{"compound": "La2Mg17", "space_group": "P6_3/mmc", "system": "neutral antisite Mg on the La sublattice (18-fold site), 38-site supercell", "method": "PBE", "average displacement of first-nearest-neighbor atoms away from the defect site [Å]": 0.012, "max. displacement of host atoms [Å]": 0.167}
{"compound": "rocksalt CsCl(110) surface", "system": "film 7.3 angstroms in thickness", "method": "PBEsol", "valence band maximum below the vacuum level [eV]": 5.37, "lab value": "CsCl (Pm-3m): ionisation energy = 7.71 eV (photoelectric threshold)"}
{"compound": "Bi2Te2S", "space_group": "R3m", "system": "atomically thin sheet, N = 2 layers", "method": "r2SCAN", "remark": "doubtful", "valence band maximum below the vacuum level [eV]": 4.80}
{"compound": "CdZn3SO3", "space_group": "Pm", "system": "Ga substituting for Cd, under +1.5% of biaxial strain in the (001) plane (on the ordered crystal's own axes), 1 in 4", "method": "PET-OMat-S (machine-learned potential)", "substitutional energy [eV]": -0.66}
{"compound": "Al2Ga3As5", "space_group": "Cm", "system": "Fe replacing Ga (site 1 of 3), 1 out of 9", "method": "r2SCAN", "net spin magnetization integrated over the cell [Bohr magnetons]": 5, "maximum spin magnetic moment on a single atom [Bohr magnetons]": 3.601}
{"compound": "rutile MoO2(001) surface", "space_group": "P4_2/mnm", "system": "film 4.8 angstroms in thickness", "method": "PBEsol", "density of states within about 0.2 eV of the Fermi energy [states/eV per atom]": 0.327}
{"compound": "MgCa2Li(110) surface", "space_group": "Fm-3m", "system": "film 5.6 angstroms in thickness", "method": "PET-OMat-S (machine-learned potential)", "surface energy [J m-2]": 0.42}
{"compound": "MnNiTe2", "space_group": "P-3m1", "system": "(10-10) surface, 13.9 Å film", "method": "PBE", "remark": "doubtful: it includes the strain energy of another functional's geometry", "surface energy [J m-2]": 0.30}
{"compound": "Pb2SSe(110) surface", "space_group": "P4/mmm", "system": "film 8.9 angstroms in thickness", "method": "HSE03", "calculated energy band gap [eV]": 1.01, "lab value": "bulk PbS0.5Se0.5 (alloy, Fm-3m): band gap = 0.33 eV (300 K)"}
{"compound": "Hf2SSe3", "space_group": "P-3m1", "system": "sheet, 2 layers", "method": "PBE+D3(BJ)", "calculated direct band gap [eV]": 0.475, "lab value": "bulk Hf2SSe3 (alloy, P-3m1): band gap = 1.35 eV (300 K, optical absorption edge)"}
{"compound": "Al2CS(11-20) surface", "space_group": "R3m", "system": "film 6.8 angstroms in thickness", "method": "PBEsol", "surface energy [J m-2]": 1.17}
{"compound": "WTaSe2Te2", "space_group": "P3m1", "system": "Bi substituting for Se (next to 3 W), 1 in 8", "method": "optB88-vdW", "substitutional energy [eV]": 2.19}
{"compound": "brookite (TiO2)", "system": "(010)-oriented surface, film 13.8 angstroms in thickness", "method": "LDA", "calculated energy band gap [eV]": 2.18, "lab value": "bulk TiO2 (brookite, Pbca): band gap = 3.2 eV (direct)"}
{"compound": "In2SeS", "space_group": "Cm", "system": "sheet, 1 layer", "method": "PBE+D3", "remark": "doubtful", "valence band maximum below the vacuum level [eV]": 5.92}
{"compound": "Mg2SnS3", "space_group": "P-3m1", "system": "(10-10) surface, 9.8 Å film", "method": "PBEsol", "surface energy [J m-2]": 0.78}
{"compound": "Mg3H4O5", "space_group": "P-3m1", "system": "neutral H vacancy (site 2 of 2), 48-atom cell, from the pure elements", "method": "rev-vdW-DF2", "E_form [eV]": 2.85}